Ho(SeO3)Cl (Pnma): theory against experiment

Volume
- calculated, r2SCAN: 18.29 Å³/atom
- experiment: 18.24 Å³/atom (293 K, diffraction)